| formula | symmetry | method | mean atomic volume [Å3/atom] | expt. |
|---|---|---|---|---|
| K2PtCl6-type Cs₂TcCl₆ | - | r2SCAN+rVV10 | 29 | - |
| YZr₂Ga₆ | P6/mmm | DFT-r2SCAN | 19 | - |
| KCmGeSe4 | P21 | r2SCAN+rVV10 | 29 | - |
| CsRb2UO4 | C2/m | r2SCAN+U | 21 | - |
| CrNpOSe₂ | C2/m | DFT-r2SCAN | 18 | - |
| FrFeF₃ | C2/m | r2SCAN+U | 18 | - |
| NiPd₄Pt₄ | I4/mmm | DFT-r2SCAN | 15 | - |
| MgSn2Se4 | C2/m | r2SCAN+rVV10 | 25 | - |
| Sc₃GaN | Pm3̄m | DFT-r2SCAN | 17 | - |
| BeSnCl4 | Pmn21 | r2SCAN+rVV10 | 25 | - |
| Zr₂WSi₂ | P4/mbm | DFT-r2SCAN | 17 | - |
| Cs₂OsS₄ | P2₁/m | r2SCAN+rVV10 | 33 | - |
| Cs₈Au₃Br₄F | R3̄m | r2SCAN+rVV10 | 44 | - |
| C₁₆H₁₆CdO₁₀S | C2 | r2SCAN+rVV10 | 10 | volume = 10.08 Å³/atom (295 K, diffraction) |
| Ca2Ir5Si4 | Fmmm | DFT-r2SCAN | 17 | - |
| Mn₃ICl₇ | Cm | r2SCAN+U+rVV10 | 25 | - |